Q: What does BEEF-vdW give for Ni8La2SiGe (Immm)?
A: The mean atomic volume is 14.9 Å3/atom.

Task: estimate the GGA-PBEsol result for Al2PSb (R3m) (+1.5% uniaxial strain along [0001]).
Answer: strain-induced change in total energy 1.986 meV/atom and uniaxial normal stress (compression negative) 1.732 GPa

Q: What does GGA-PBEsol give for InTlCl3 (R3)?
A: The mean atomic volume is 31.1 Å3/atom.

Task: estimate the GGA-PBEsol result for Zn3CuSc2 (R-3m).
Answer: density of states within about 0.2 eV of the Fermi energy 0.795 states/eV per atom, VRH shear modulus G 54.21 GPa, VRH Young's modulus 137.6 GPa, c11 173.3 GPa, c12 64.74 GPa and c13 58.55 GPa

Q: What does r²SCAN give for K4Cu4SeS3 (Imm2) (+2.4% biaxial strain in the (010) plane, other dimensions held)?
A: The strain-induced change in total energy is 11.40 meV/atom and the average of the two in-plane principal stresses (tension taken as positive) is 3.240 GPa.

Task: estimate the vdW-DF3-opt2 result for CdAu3Sc4 (R-3m) (pressure: 3 GPa).
Answer: density of states within about 0.2 eV of the Fermi energy 0.860 states/eV per atom

Q: What does BLYP give for LiBSe2 (I-42d) (pressure: 4.5 GPa)?
A: The low-frequency dielectric constant is 7.8.

Task: estimate the GW (G0W0@r2SCAN) result for alpha-SnSe (Pnma) (+1.6% uniaxial strain along [100]).
Answer: calculated band gap 1.05 eV
Experimentally, unstrained SnSe (Pnma) has a band gap of 0.85 eV (300 K, infrared absorption edge).